Q: What does rVV10 give for BiSc$_2$SbTe$_6$ (space group No. 8)?
A: The volume is 33 Å³/atom.

Task: estimate the r2SCAN+rVV10 result for HfZrCu2Ga2 (space group P-6m2) (P-6m2 order with 25% unlike pairs).
Answer: volume 16 Å³/atom

Q: What does mBEEF give for tantalum (space group No. 223)?
A: The volume is 18 Å³/atom.
Experimentally, Ta (P-421m) has a volume of 18.41 Å³/atom (diffraction).

Q: What does DFT-LDA give for Cd$_2$Co$_5$Fe (space group No. 139)?
A: The volume is 12 Å³/atom.

Q: What does vdW-DF3-opt2 give for Kr (space group Fm-3m)?
A: The volume is 44 Å³/atom.

Task: estimate the vdW-DF3-opt1 result for Ag$_6$AuCuSc$_4$ (space group No. 107).
Answer: volume 18 Å³/atom

Q: What does SevenNet-0 (machine-learned potential) give for In$_2$AgCo$_2$Pd$_3$ (space group No. 160)?
A: The volume is 16 Å³/atom.

Task: estimate the GGA-PBEsol result for FeSi-type SnRh.
Answer: volume 17 Å³/atom
In the lab, SnRh (P213) shows a volume of 16.92 Å³/atom (diffraction).

Task: estimate the GGA-PBEsol result for Au$_7$Mo (space group No. 187).
Answer: volume 17 Å³/atom

Q: What does AFQMC give for B2 magnesium oxide?
A: The volume is 9 Å³/atom.
Experiment gives MgO (Fm-3m) a volume of 9.44 Å³/atom (diffraction).

Task: estimate the HSE06+D3 result for CBrN (space group No. 160).
Answer: volume 24 Å³/atom

Q: What does GGA-PBEsol give for FeCaSi$_2$ (space group No. 63)?
A: The volume is 17 Å³/atom.

Task: estimate the GGA-PBEsol result for Ni$_9$Ru$_2$As (space group No. 123).
Answer: volume 11 Å³/atom

Task: estimate the GGA-PBEsol result for ordered InSb$_{0.6}$As$_{0.4}$ (space group No. 5).
Answer: volume 32 Å³/atom

Task: estimate the GGA-PBEsol result for Sn$_3$SiC (space group No. 46).
Answer: volume 20 Å³/atom

Q: What does GGA-PBEsol give for Cd3SeTe2 (space group I4/mmm) (at 3 GPa)?
A: The volume is 24 Å³/atom.